wurtzite ZnS (P63mc), -0.5% biaxial strain in the (0001) plane / PBE / low-frequency dielectric constant 9 [experiment: unstrained ZnS (phase not stated): static permittivity 8.6 (at 94 GHz)]
SiGe3C4 (P-43m), -3% biaxial strain in the (111) plane / PBEsol / low-frequency dielectric constant 11
Ca2OsH6 (Fm-3m, #225) / PBEsol / low-frequency dielectric constant 11
SnMgS2 (I4mm) / PBE+D3(BJ) / low-frequency dielectric constant 74
Ba2CaTeO6 (I4/m, #87) / PBE / low-frequency dielectric constant 20
rock-salt cesium chloride (Fm-3m, #225), under uniaxial strain of -1% in the [110] direction / PBEsol / low-frequency dielectric constant 6 [experiment: unstrained CsCl (Pm-3m): static permittivity 7.2 (table mostly at 300 K)]
La2O3 (lanthana) (P-3m1, #164), keeping the Y2O3 lattice / PBEsol / low-frequency dielectric constant 16 [experiment: La2O3 (phase not stated): static permittivity 30 (gate dielectric material)]
matlockite-type SrFCl, +1.2% (001) biaxial strain / PBEsol / low-frequency dielectric constant 9 [experiment: unstrained SrFCl (P4/nmm): static permittivity 8.2 (in the basal plane)]
rock-salt rubidium bromide (Fm-3m, #225) / PBE / low-frequency dielectric constant 6 [experiment: static permittivity 5 (at 2 MHz)]
wurtzite aluminum nitride (P6_3mc, #186), uniaxial ε_[11-20] = +2.4%, ε_⊥ = 0 / PBEsol / low-frequency dielectric constant 9 [experiment: unstrained AlN (P63mc): static permittivity 8.9]
SnSiO4 (Cmmm), +1% biaxial strain in the (001) plane, other dimensions held / PBEsol / low-frequency dielectric constant 13
KInTe2 (I4/mcm, #140) / PBEsol (remark: doubtful) / low-frequency dielectric constant 12
rock-salt AgCl (Fm-3m), +4.5% shear strain between [001] and [110] / PBEsol / low-frequency dielectric constant 12 [experiment: unstrained AgCl (Fm-3m): static permittivity 11.15 (298 K)]
TiPtSi (F-43m, #216), under uniaxial strain of +1% in the [001] direction / PBE / low-frequency dielectric constant 24
β-lithium nitride, +1.5% (10-10) biaxial strain / LDA / low-frequency dielectric constant 13 [experiment: unstrained Li3N (P6/mmm): static permittivity 10.5 (in the basal plane, infrared reflectivity)]
ordered Ga0.75Al0.25P0.5As0.5 (Cm, #8), under uniaxial strain of +1.5% in the [001] direction / PBE (remark: doubtful) / low-frequency dielectric constant 14
hexagonal lithium iodide / PBEsol / low-frequency dielectric constant 5 [experiment: LiI (Fm-3m): static permittivity 16.85]
ordered Ga0.5Al0.5P (P-4m2, #115), under uniaxial strain of +0.8% in the [100] direction / PBE / low-frequency dielectric constant 12
Mg3SeTe2 (P3m1, #156), -1% (0001) biaxial strain / PBEsol / low-frequency dielectric constant 8
defect chalcopyrite zinc gallium selenide (I-4, #82), +1% (001) biaxial strain / PBE / low-frequency dielectric constant 11
SnO2 (tin dioxide) (P4_2/mnm, #136), keeping the TiO2 lattice / PBEsol (remark: doubtful) / low-frequency dielectric constant 13 [experiment: unstrained SnO2 (P42/mnm): static permittivity 9 (ceramic)]
Ca2PI (R-3m, #166) / PBE / low-frequency dielectric constant 13
InAlPAs (P3m1) / PBEsol (remark: doubtful) / low-frequency dielectric constant 13
TiO2 (titanium dioxide) (Fd-3m, #227) / PBE / low-frequency dielectric constant 7 [experiment: TiO2 (rutile, P42/mnm): static permittivity 100 (ceramic)]
2H-silicon carbide, -1.5% (10-10) biaxial strain / PBEsol / low-frequency dielectric constant 11 [experiment: unstrained SiC (phase not stated, 6-layer polytype): static permittivity 9.7 (given for both 3C and 6H polytypes)]
KLaTi2O6 (Amm2), +2% uniaxial strain along [001], other dimensions held / PBE / low-frequency dielectric constant 153
chalcopyrite AgGaS2 (I-42d) / PBEsol (remark: doubtful) / low-frequency dielectric constant 10 [experiment: static permittivity 8.37 (chalcopyrite)]
double perovskite barium magnesium tungstate (Fm-3m, #225), +0.8% (001) biaxial strain / PBEsol / low-frequency dielectric constant 23 [experiment: unstrained Ba2MgWO6 (complex perovskite, Fm-3m): static permittivity 19 (at microwave frequency)]
YAlN2 (C2/m, #12) / PBEsol / low-frequency dielectric constant 13
KSrCO3F (P-6m2) / PBE / low-frequency dielectric constant 12
rock-salt calcium selenide, uniaxial ε_[111] = +2.4%, ε_⊥ = 0 / PBEsol / low-frequency dielectric constant 13 [experiment: unstrained CaSe (Fm-3m): static permittivity 7.8]
HfGe2SiO8 (Cmmm, #65) / PBEsol / low-frequency dielectric constant 28